DFT results

* MgSc2Au4In, slab cut parallel to the (11-20) plane, around 12 Å thick, {110} surface in the parent cubic setting, substitutional Sn on the outermost In sites: HSE06 computed VBM–CBM gap 0.00 eV
* Mg3Zr4(0001) (space group P6_3/m), thickness t = 12.4 Å: r2SCAN computed VBM–CBM gap 0.00 eV
* HfVCo2Si2 (space group Pmn2_1): PBEsol computed VBM–CBM gap 0.00 eV
* Ir2InO6(11-20) (space group P-31m), thickness t = 10.2 Å: r2SCAN computed VBM–CBM gap 0.00 eV
* BeAg2SiTeSe3 (space group P1): HSE06 computed VBM–CBM gap 2.30 eV
* CaMg5Se6 (space group C2/m), (010) surface, 5.9 Å film: HSE06 computed VBM–CBM gap 0.64 eV
* CsBaIrH6(110) (space group F-43m), thickness t = 11.7 Å: HSE06 computed VBM–CBM gap 3.82 eV
* In3Al2P5(100) (space group C2), thickness t = 9.0 Å: r2SCAN computed VBM–CBM gap 0.38 eV; vs measured: In3Al2P5 (alloy, P63mc): band gap 2.23 eV (nanostructure, 300 K, photoluminescence)
* Pb4SnS5(100) (space group I4/m), thickness t = 13.9 Å: HISS+SOC computed VBM–CBM gap 0.42 eV; vs measured: bulk Pb0.8Sn0.2S (alloy, Pnma): band gap 1.22 eV (295 K, diffuse reflectance)
* Sr2Ag3In6(10-10) (space group P-62m), thickness t = 21.9 Å: HSE06 computed VBM–CBM gap 0.00 eV
* Mg2Ti4CN(11-20) (space group P-3m1), thickness t = 6.1 Å: HSE06 computed VBM–CBM gap 0.00 eV
* Ti6TaCo5(001) (space group Immm), thickness t = 18.9 Å: r2SCAN (remark: doubtful) computed VBM–CBM gap 0.00 eV